Simulation summary

Sn2Ge3SiN8 [Cm], biaxially strained by +1.5% in the (001) plane; DFT (r2SCAN); volume 11 Å³ per atom
tetragonal BiOCl [P4/nmm]; DFT-PBEsol; volume 18 Å³ per atom [experiment: volume 18.52 Å³/atom (diffraction)]
As4S4TeSe [Imm2], +1.5% uniaxial strain along [100]; PET-MAD-S 1.6+D3(BJ) (machine-learned potential); volume 28 Å³ per atom
AlBN2 [P-6m2]; rVV10; volume 13 Å³ per atom
Al2BiLaO6 [P42/mcm], under 12 GPa; PET-OMAD-S (machine-learned potential); volume 10 Å³ per atom
AlRuAuNi [Pmmm], under 9 GPa; DFT-PBEsol; volume 13 Å³ per atom
NiPt3GeSi3 [Pm]; SevenNet-l3i5 (machine-learned potential); volume 15 Å³ per atom
B2 AuMg [Pm-3m], under 12 GPa; EAM (force field); volume 17 Å³ per atom [experiment: AuMg (Pm-3m) at ambient pressure: volume 17.31 Å³/atom (diffraction)]
TiHfI8 [P2], uniaxial [010] strain of +0.5%; PBE+D3(BJ); volume 38 Å³ per atom
AlB3N4 [C2/m], at 6 GPa; GFN1-xTB (tight binding); volume 9 Å³ per atom
Al4CuNiIr2 [Cmmm]; DFT (LDA); volume 13 Å³ per atom
Zn3CdO4 [Cm], biaxially strained by +2.25% in the (001) plane; DFT-PBE; volume 14 Å³ per atom
Zr2Hf2C3N [R-3m], biaxially strained by +2.4% in the (0001) plane; DFT-PBE; volume 13 Å³ per atom
V4Mn3SrO12 [Im-3]; MACE-MPA-0 (machine-learned potential); volume 11 Å³ per atom
Sn2RbN3O12 [R-3]; DFT (r2SCAN); volume 11 Å³ per atom
Ge2SbGaTe5 [P3m1], P3m1-type order, 20% pairs of dissimilar atoms; rev-vdW-DF2; volume 28 Å³ per atom